beta-molybdenum disilicide, +3% [0001] uniaxial strain by r²SCAN → atomic volume 14 Å³/atom; vs measured: unstrained MoSi2 (I4/mmm): volume 13.42 Å³/atom (diffraction)
Ti6In2N in P-3m1, at 3 GPa by PET-OMat-S (machine-learned potential) → atomic volume 16 Å³/atom
LaY2O4 in #63 by r²SCAN → atomic volume 15 Å³/atom
CdI2-type nickel dioxide, relaxed from P-3m1 by rev-vdW-DF2 → atomic volume 10 Å³/atom
Na3TeF in #221, +0.5% isotropic strain within the (001) plane by PBEsol+D3(BJ) → atomic volume 19 Å³/atom
C10H6Cl2AuI4N2 in #2 by r²SCAN+D3(BJ) → atomic volume 18 Å³/atom
ZnSe in R3m by PBEsol → atomic volume 22 Å³/atom; vs measured: ZnSe (F-43m): volume 22.76 Å³/atom (diffraction)
Li4Co3IrTe8 in #166 by r²SCAN+rVV10 → atomic volume 26 Å³/atom